Calculated properties

With DFT-r2SCAN, we obtain for VWMo4 in Cmmm a cell volume per atom of 15.3 Å^3/atom.
With r²SCAN+rVV10, we obtain for InHCl in I4/mmm a cell volume per atom of 24.4 Å^3/atom.
Calculations on Tl2SmErSe4 in P2/m with r²SCAN+rVV10 yield a cell volume per atom of 28.7 Å^3/atom.
Calculations on CoRu5Ga6 in Immm with DFT-r2SCAN yield a cell volume per atom of 13.3 Å^3/atom.
With r²SCAN+U, we obtain for CuMg31O32 in P4/mmm a cell volume per atom of 9.3 Å^3/atom.
With r²SCAN+rVV10, we obtain for Ca2EuAsCl3 in P4/mmm a cell volume per atom of 27.8 Å^3/atom.
Calculations on RbHoS2 in R-3m with r²SCAN+rVV10 yield a cell volume per atom of 26.6 Å^3/atom. Experiment gives it a volume of 26.87 Å³/atom (293 K, diffraction).
Calculations on Rh2Cm5O12 in C2/m with DFT-r2SCAN yield a cell volume per atom of 14.0 Å^3/atom.
Calculations on Sc2Mo2C3 in C2/m with DFT-r2SCAN yield a cell volume per atom of 13.1 Å^3/atom.
With DFT-r2SCAN, we obtain for LaPd3Ga2 in P6/mmm a cell volume per atom of 18.3 Å^3/atom.
With DFT-r2SCAN, we obtain for Sc2Ni15Cu2 in R-3m a cell volume per atom of 11.9 Å^3/atom.
Calculations on LaAgSn2Te4 in P2/m with r²SCAN+rVV10 yield a cell volume per atom of 31.8 Å^3/atom.
With DFT-r2SCAN, we obtain for La2NiRh4Ge3 in P-4m2 a cell volume per atom of 18.2 Å^3/atom.
Calculations on Er2Cr2C3 in C2/m with DFT-r2SCAN yield a cell volume per atom of 13.1 Å^3/atom.
Calculations on Ba4As2Cl in R-3m with r²SCAN+rVV10 yield a cell volume per atom of 43.1 Å^3/atom.
With r²SCAN+rVV10, we obtain for Ba2AgZrSe5 in Cmc21 a cell volume per atom of 27.8 Å^3/atom.
Calculations on ScPSe3S in P-1 with r²SCAN+rVV10 yield a cell volume per atom of 24.6 Å^3/atom.
Calculations on Ni3O(OH)4 in P-3m1 with r²SCAN+U+rVV10 yield a cell volume per atom of 7.9 Å^3/atom.
With DFT-r2SCAN, we obtain for Yb4Rh7As6 in Im-3m a cell volume per atom of 17.0 Å^3/atom. When Yb4Rh7As6 (Im-3m) is measured, the volume is 16.54 Å³/atom (diffraction).
With DFT-r2SCAN, we obtain for ScTiAu4Al2 in P4/mmm a cell volume per atom of 17.0 Å^3/atom.
Calculations on SbP2 in C2/m with r²SCAN+rVV10 yield a cell volume per atom of 23.6 Å^3/atom.
Calculations on V3SnN in Cmcm with DFT-r2SCAN yield a cell volume per atom of 13.8 Å^3/atom.
Calculations on Ca2ScIrO6 in P21/c with DFT-r2SCAN yield a cell volume per atom of 11.9 Å^3/atom.
Calculations on C14H14N12O6Zn in P-1 with r²SCAN+rVV10 yield a cell volume per atom of 9.5 Å^3/atom. Experiment gives it a volume of 10.24 Å³/atom (291 K, diffraction).